Simulation summary

Compound; Space group; Case; Method; Volume [Å³/atom]; measured
Ga2Al3P2Sb3; R3m; at 3 GPa; r2SCAN meta-GGA; 24.4; -
AsOCl; P4/nmm; -; HSE06+D3; 16.0; -
Ga2AgCuBr8; C2, No. 5; under an applied pressure of 4.5 GPa; DFT-LDA; 23.8; -
La2ZnAgGe2; P-6m2; -; DFT (PBEsol); 22.8; -
V2Ag2MgBaO8; P-3, No. 147; +1.5% uniaxial strain parallel to [1-100]; HSE12s; 13.6; -
CuLaMg2; F-43m, No. 216; -; MACE-MPA-0 (machine-learned potential); 23.2; -
antiperovskite La3CSn; -; -; DFT (PBEsol); 27.3; -
InSc2N3; Immm, No. 71; +1% uniaxial strain parallel to [100]; MS0; 12.0; -
Pd2B; Pnnm, No. 58; +1% uniaxial strain parallel to [001]; HSE06 hybrid DFT; 12.6; unstrained Pd2B (Pnnm): volume 12.47 Å³/atom (diffraction)
Al2AuNi; P3m1, No. 156; -; rSCAN; 14.8; -
SnLi2MgTe4; I-4, No. 82; -; SevenNet-l3i5 (machine-learned potential); 33.7; -
Y2C electride; R-3m; -; optPBE-vdW; 23.0; volume 22.71 Å³/atom (diffraction)
CoMo2B2; Immm, No. 71; under biaxial strain of +0.5% in the (001) plane; HISS; 9.9; -
Hf4GeC2S; P-6m2, No. 187; -; rev-vdW-DF2; 15.3; -
SnCu2Ag; I-4m2, No. 119; -; DFT-LDA; 14.9; -
MgHgF4; P4/mmm; -; DFT-LDA; 11.6; -